Calculations on the Sr-Au-Sn compound SrAu2Sn2 in #129 (with the lattice vectors of SrAu2Zn2) with DFT-PBEsol (remark: doubtful) yield a DOS near EF (about ±0.2 eV) of 0.399 states/eV per atom.

With DFT-HSE06, we obtain for Rb2MgF2I2 in #139 a calculated bandgap of 4.60 eV.

With DD-PBE0+SOC, we obtain for the rubidium potassium copper phosphide RbK2Cu3P2 in #166 a calculated bandgap of 2.19 eV.

With RPA@r²SCAN, we obtain for the Ta-Rh-Au compound TaRhAu in #107 an enthalpy of formation of -0.36 eV/atom.

Experiment gives unstrained ZnAl2O4 (Fd-3m) a volume of 9.44 Å³/atom (diffraction). Calculations on gahnite (zinc aluminate) (+0.5% uniaxial strain parallel to [110]) with PET-OMat-S (machine-learned potential) yield a V/N of 9.8 Å³ per atom.

With rev-vdW-DF2, we obtain for AlSbSe in #11 a bulk modulus B0 of 19 GPa.

With MS-B86bl, we obtain for GaB5P6 in P3m1 (-3% biaxial strain in the (10-10) plane) a DOS near EF (about ±0.4 eV) of 0.067 states/eV per atom.

With vdW-DF-cx, we obtain for KGaSiS4 in #82 (remark: doubtful: it includes the strain energy of another functional's geometry) an enthalpy of formation of -0.96 eV/atom.